Calculated properties

At the PBEsol level, rhombohedral MgVN2 [R-3m] shows a θD from elastic constants of 947.8 K.
According to PBEsol, CsCuS [Cmcm] (remark: doubtful) has a hole eff. mass (directional harmonic avg.) of 0.515 m_0.
According to HSE06, monoclinic KAgCdS2 [P2/c] has a theoretical energy gap of 2.93 eV. Experimentally, KAgCdS2 (alloy, P-3m1) has a band gap of 1.92 eV (diffuse reflectance).
At the WC level, tetragonal Cs2ZnSiTe4 [I-42m] shows a theoretical smallest valence-to-conduction band gap at the same k-point of 1.519 eV.
At the HSE06 level, CdBe7S5Se3 [P3m1] shows an atomic volume of 16.5 Å3/atom.
At the PBEsol+DMFT level, tetragonal Ti4Co2Al5Ga [I4/mmm] shows a largest persistent d-electron local moment in the paramagnet of 0.296 μB, a largest instantaneous d-shell magnetic moment of 1.659 μB and a mass enhancement m*/m of 1.393.
According to PBEsol, zinc-blende CdS [F-43m] (+2.4% uniaxial strain along [111]) (remark: doubtful) has an average high-frequency dielectric constant of 6.468 and a n_avg (long-wavelength limit, mean over directions) of 2.543. When unstrained CdS (hawleyite, F-43m) is measured, the refractive index is 2.5 (at 589 nm). When unstrained CdS (zincblende, F-43m) is measured, the electronic permittivity is 5.27.
According to PBEsol, Y2ScCu3 [P4/mmm] has a heat of formation of -0.23 eV atom⁻¹.
At the HSE06 level, K2AuCl4 [P4/mmm] shows an atomic volume of 30.8 Å3/atom.
According to HSE06, orthorhombic K2Na2MgZn3P4 [Fmm2] has a theoretical energy gap of 1.59 eV.
At the r²SCAN level, hexagonal RbBC [P6_3/mmc] shows a ρ_calc of 4.654 g/cm3, an average distance from each atom to its closest neighbor of 2.101 Å, an a of 2.926 Å, a c-axis lattice parameter of 10.42 Å and an average of the 18 shortest interatomic distances from the Rb site of 3.046 Å.
At the HSE06 level, MnFe5 [P2/m] shows a magnetic moment per atom of 3.06 Bohr magnetons per atom.
At the LDA level, rhombohedral SrMgSe2 [R3m] shows a hole eff. mass (directional harmonic avg.) of 0.322 m_0.
According to B3PW91, rhombohedral CdTlAs3O6 [R3] has a theoretical energy gap of 4.00 eV.
At the HISS level, rhombohedral HgCd3S3Se [R3m] shows a theoretical energy gap of 1.58 eV.
According to BLYP, Ca2AgPtIn4 [Amm2] has a theoretical energy gap of 0.00 eV.